Calculated properties

InGa$_7$Se$_6$S$_2$ (P3m1, trigonal), -1% strain applied along the [11$\bar{2}$0] axis
functional: r²SCAN+D3(BJ)
frequency of the lowest Γ-point optical mode (negative values denote imaginary frequencies): 12.36 cm⁻¹

strontium monotelluride (P6$_3$/mmc, hexagonal), at 4.5 GPa
functional: DD-r²SCANH
calculated min. direct gap: 3.183 eV
measured: SrTe (Fm-3m) at ambient pressure: smallest direct gap = 3.6 eV (optical spectroscopy)

CoSn2 (I4/mcm)
functional: GGA-PBEsol
mean atomic volume: 17.7 Å^3/atom
measured: volume = 18.42 Å³/atom (diffraction)

Hf$_2$SiO (P6$_3$/mmc, hexagonal)
functional: GGA-PBEsol
mean atomic volume: 14.3 Å^3/atom